Task: estimate the PET-MAD-S 1.6 (machine-learned potential) result for YHfAs in P4/nmm.
Answer: lowest optical-branch frequency at the BZ center (negative for an imaginary mode) 103.1 1/cm

Q: What does WC give for K6Au2SeS3 in R3 (remark: doubtful: it includes the strain energy of another functional's geometry)?
A: The E_mix (ref. K3AuSe2 and K3AuS2, both R-3c) is 1.338 meV per atom.

Q: What does PBEsol give for Ba3GaO5 in I4/mcm?
A: The formation enthalpy is -2.4 eV per atom.

Task: estimate the SCAN result for ScNi5 in Cmmm (remark: doubtful: it includes the strain energy of another functional's geometry).
Answer: formation enthalpy -0.2 eV per atom

Task: estimate the revTPSS result for MnCo2In in Fm-3m (remark: doubtful: it includes the strain energy of another functional's geometry).
Answer: formation enthalpy 0.0 eV per atom

Task: estimate the r2SCAN result for MnAu5 in Cmmm.
Answer: formation enthalpy -0.2 eV per atom

Task: estimate the r2SCAN result for CsVN2 in Fd-3m.
Answer: frequency of the highest optical mode at Γ in the computed cell 1036 1/cm

Q: What does HSE06+D3(BJ) give for In2Ga2Se3Te in Cm?
A: The formation enthalpy is -0.5 eV per atom.

Task: estimate the PBEsol result for Zr2TaRu6Sn3 in Cmmm.
Answer: average DOS within approximately ±0.4 eV of the Fermi level 0.519 states/eV per atom

Task: estimate the optB88-vdW result for ZrMo2N3 in R32.
Answer: average DOS within approximately ±0.4 eV of the Fermi level 0.496 states/eV per atom

Q: What does PET-OMat-S (machine-learned potential) give for ScZrGa in I4mm?
A: The volume is 21 Å³/atom.

Task: estimate the PBEsol result for Pb3SnS3Se in R3m (remark: without LO-TO splitting).
Answer: ω_max(Γ) 229 1/cm

Q: What does r2SCAN+rVV10 give for SnGe2Se6 in C2/m (at the lattice parameters of SnPt2Se6)?
A: The lowest optical-branch frequency at the BZ center (negative for an imaginary mode) is 59.79 1/cm.

Q: What does HSE06 give for CdLa3O in Pm-3m (+2% uniaxial strain along [110], other dimensions held)?
A: The theoretical E_gap is 0.0 eV.

Q: What does GW (G0W0@PBE) give for CaGeSeO6 in P312?
A: The theoretical E_gap is 5.4 eV.

Q: What does r2SCAN give for LaGeN2F in Cmcm?
A: The volume is 16 Å³/atom.

Task: estimate the HSE06+D3(BJ) result for LuHBr in R-3m (on the lattice of LuHCl).
Answer: average DOS within approximately ±0.2 eV of the Fermi level 0.090 states/eV per atom

Q: What does MS2 give for YAuCuSi2 in I-4m2?
A: The average DOS within approximately ±0.2 eV of the Fermi level is 0.202 states/eV per atom.

Task: estimate the r2SCAN result for NbPt5 in P2/m.
Answer: average DOS within approximately ±0.4 eV of the Fermi level 0.745 states/eV per atom

Q: What does HSEsol give for La2Rh4Zn5In in Cmmm?
A: The volume is 18 Å³/atom.

Task: estimate the PBEsol result for AgTaO3 in R-3c.
Answer: compression modulus 199 GPa

Task: estimate the PBEsol result for MgZrRhIn in F-43m.
Answer: compression modulus 117 GPa

In experiments on unstrained PbO2 (P42/mnm), the highest zone-centre phonon is 653 cm⁻¹ (Raman).
Q: What does r2SCAN give for PbO2 in I41/amd (+3% (100) biaxial strain) (remark: without LO-TO splitting)?
A: The ω_max(Γ) is 649 1/cm.

Task: estimate the HSE06 result for Mg4Rh3Ir in R-3m.
Answer: average DOS within approximately ±0.2 eV of the Fermi level 0.378 states/eV per atom